formula, space group, system, method, remark, result, experimental value
orthorhombic Hf2ZrCN2, No. 44, -, PET-OMat-S (machine-learned potential), without LO-TO splitting, ω_max(Γ) 594 cm^-1, -
tetragonal ZrSi4C5, No. 82, -, GFN1-xTB (tight binding), -, cell volume per atom 12.1 Å^3/atom, -
WCrO6, P4cc, on the lattice of WMoO6, PBEsol, doubtful, mean nearest-neighbor separation 1.745 Å; Cr-site bond length averaged over the 5 nearest neighbours 1.765 Å, -
Ag2MnSiO5, P4/nmm, -, PBE+U, -, magnetization M 0.33 Bohr magnetons per atom, -
monoclinic HfSi5N8, No. 6, -, GFN1-xTB (tight binding), -, calculated bandgap energy 1.83 eV, -
trigonal BaSr2Ti3O9, No. 164, (0001)-plane biaxial strain: -1%, PBE, -, strain perpendicular to the (0001) plane 0.592 %, -
rhombohedral SnSi4C3Ge2, No. 160, -, GFN1-xTB (tight binding), -, density of states within about 0.2 eV of the Fermi energy 0.165 states/eV per atom, -
In3GaSe2S2, P3m1, +3% biaxial strain in the (0001) plane, PET-MAD-S 1.6+D3(BJ) (machine-learned potential), -, cell volume per atom 27.6 Å^3/atom, -
orthorhombic Hf2SnSiO8, No. 71, -, MACE-MPA-0 (machine-learned potential), -, Voigt–Reuss–Hill shear modulus 105.7 GPa; E_Hill 270.3 GPa; max. Γ phonon freq. (computed cell) 797.9 cm^-1; energy difference ΔE with respect to the Cmm2 ordered configuration 2.790 meV per atom; Poisson's ratio (Hill) 0.278; longitudinal sound velocity v_l (polycrystalline) 6.699 km s⁻¹, -
monoclinic InGaAl2P4, No. 8, -, LDA, doubtful, electron effective mass 0.34 mₑ, -
monoclinic Cd2HgS2Se, No. 8, -, PBEsol+D3(BJ), without LO-TO splitting, ω_max(Γ) 316 cm^-1, -
TaNbSi2C4, P3m1, P3m1 order with 20% unlike pairs, r2SCAN, doubtful: it includes the strain energy of another functional's geometry, ΔH_f -0.09 eV atom⁻¹, -
orthorhombic InBPAs, No. 25, -, r2SCAN, without LO-TO splitting, ω_max(Γ) 613 cm^-1, -
B3 ZnO, -, -, PBE, -, cell volume per atom 12.3 Å^3/atom, "ZnO (P63mc): volume 11.90 Å³/atom (293 K, diffraction)"
BaSb2, P6/mmm, -, PBE, -, cell volume per atom 36.6 Å^3/atom, "BaSb2 (P21/m): volume 34.73 Å³/atom (293 K, diffraction)"
monoclinic Pb2Zn2Se3Te, No. 6, -, vdW-DF, -, calculated bandgap energy 1.09 eV, -
BaSrRu2O6, Imm2, -, rSCAN, -, density of states within about 0.2 eV of the Fermi energy 0.242 states/eV per atom; spin polarisation near the Fermi level -84.67 %; largest local magnetic moment (spin contribution) 1.402 μ_B, -
trigonal ZrPtS4, No. 156, -, GW (G0W0@LDA), -, calculated min. direct gap 1.816 eV, -
orthorhombic FePt2Ni, No. 47, -, PBE, -, density of states within about 0.2 eV of the Fermi energy 1.012 states/eV per atom; mean Fermi speed 3.250 10⁵ m/s; spin polarisation near the Fermi level -41.71 %; largest local magnetic moment (spin contribution) 3.027 μ_B, -
orthorhombic Ga2BAs3, No. 44, -, MACE-MPA-0 (machine-learned potential), -, lowest ω_opt(Γ) (< 0 if imaginary) 80.55 cm^-1, -
ScBiSb2Te6, -, sheet, r2SCAN, doubtful, electron affinity (EA) 4.58 eV, -
GaAl2AsSb2, P3m1, -1% biaxial strain in the (11-20) plane, PBE, doubtful: the gap is so narrow that the bands may be crossed or inverted, calculated min. direct gap 0.068 eV, -
trigonal Sn3N4, No. 159, -, PBE, doubtful: it includes the strain energy of another functional's geometry, ΔH_f 0.33 eV atom⁻¹, -
monoclinic SnGe3Se4, No. 6, -, rev-vdW-DF2, -, shortest Sn nearest-neighbour distance 2.790 Å; longest Sn bond length in the first coordination shell 2.806 Å, -